DFT results

Task: estimate the PET-MAD-S 1.6 (machine-learned potential) result for ordered Si0.5Ge0.5 (#38) (under biaxial strain of +1.2% in the (100) plane).
Answer: lowest optical phonon at the zone centre (negative if imaginary) 79.61 cm⁻¹

Task: estimate the optB88-vdW result for BiPSeTe2 (#160).
Answer: volume 30 Å³ per atom

Q: What does HSE06@PBE give for KYS2 (R-3m)?
A: The calculated band gap is 3.4 eV.
As measured, KYS2 (R-3m) has a band gap of 4.01 eV (doped, band edge in photoluminescence excitation).

Task: estimate the DFT-LDA result for C9Si7 (#25).
Answer: density of states within about 0.4 eV of the Fermi level 0.065 states/eV per atom

Q: What does DFT (PBEsol) give for Nb3W (#123) (+1.6% biaxial strain parallel to (100), zero out-of-plane strain) (remark: without LO-TO splitting)?
A: The top optical phonon is 230 cm⁻¹.

Task: estimate the DFT (r2SCAN) result for a sheet of ordered ZrS0.5Se1.5.
Answer: electron affinity 5.6 eV

Task: estimate the DFT (r2SCAN) result for AuO2 (#63).
Answer: density of states within about 0.2 eV of the Fermi level 0.745 states/eV per atom

Q: What does DFT-LDA give for O5Ta2 (#65) (uniaxial strain ε = -2% along [010])?
A: The lowest optical phonon at the zone centre (negative if imaginary) is -29.93 cm⁻¹.

Task: estimate the SevenNet-l3i5 (machine-learned potential) result for CuGeMg2O4 (#160) (remark: without LO-TO splitting).
Answer: top optical phonon 533 cm⁻¹

Q: What does PET-MAD-S 1.6 (machine-learned potential) give for Ga4Pt (#68) (remark: doubtful: it relaxed to a cell whose proportions differ from the given one's by over 8%)?
A: The lowest optical phonon at the zone centre (negative if imaginary) is 70.30 cm⁻¹.

Q: What does PW91 give for IrNi3Si8 (#123) (remark: doubtful: it includes the strain energy of another functional's geometry)?
A: The energy of formation is -0.4 eV per atom.

Q: What does MACE-MPA-0 (machine-learned potential) give for C2SiTi (#156) (P3m1 ordering, 12% unlike pairs)?
A: The volume is 12 Å³ per atom.

Q: What does SevenNet-l3i5 (machine-learned potential) give for AlIn2O6Y (#146)?
A: The elastic constant C44 is 65.57 GPa, the Poisson's ratio (Hill average) is 0.303, the longitudinal speed of sound in a polycrystal is 6.301 km/s, the transverse speed of sound in a polycrystal is 3.347 km/s and the elastic Debye temperature is 483.7 K.

Task: estimate the DFT (PBE) result for AlNbO4 (#115) (at 2 GPa).
Answer: change in volume -1.147 %

Task: estimate the SCAN result for N2TaV (#187) (at 12 GPa).
Answer: calculated band gap 0.0 eV

Q: What does DFT-LDA give for Al2Ni (#225) (at the lattice parameters of RhAl2)?
A: The density of states within about 0.2 eV of the Fermi level is 0.457 states/eV per atom, the mean Fermi velocity is 8.725 10⁵ m/s and the largest spin moment on one atom is 0.000 μB.

Task: estimate the DFT (PBEsol) result for SrYCoO4 (Cmcm) (Amm2 order with 78% unlike pairs).
Answer: density 6.076 g/cm³, mean distance to the nearest neighbour 2.015 Å, lattice constant a 5.239 Å, lattice constant b 11.84 Å and lattice constant c 5.280 Å

Q: What does DFT (r2SCAN) give for a sheet of AsCrS4 (remark: not the ground state)?
A: The largest spin moment on one atom is 2.978 μB.

Task: estimate the DFT (PBE) result for InAuS3 (C2/c) (-1.2% biaxial strain in the (100) plane).
Answer: mean electron mass 0.59 electron masses

Q: What does rev-vdW-DF2 give for GaN (#194) (at 2 GPa)?
A: The lattice constant a is 3.193 Å, the density is 4.744 g/cm³, the mean distance to the nearest neighbour is 1.844 Å and the mean distance from the Ga site to its 3 nearest neighbours is 1.844 Å.
Experimentally, GaN (P63mc) at ambient pressure has a density of 6.15 g/cm³ (298 K).

Task: estimate the DFT (PBE) result for a sheet of ordered MoSe0.5S1.5 (uniaxial Δa/a0 = +2.4% at fixed transverse dimensions, with a the shortest lattice vector).
Answer: hole mass (harmonic mean over directions) 2.563 m_e, energy relative to the unstrained cell 5.950 meV/atom and uniaxial stress, positive in tension 2.744 N/m

Q: What does DFT (PBEsol) give for Ag3Pd3Sn2 (#6)?
A: The energy of formation is -0.3 eV per atom.

Q: What does DFT (PBEsol) give for CoCO3 (R-3c) (+3% uniaxial strain along [0001], other dimensions held)?
A: The net moment is 0.0 μB per atom.

Task: estimate the r²SCAN+D4 result for BIn2Sb3 (#44) (uniaxial strain ε = +2.4% along [001]).
Answer: density of states within about 0.2 eV of the Fermi level 0.047 states/eV per atom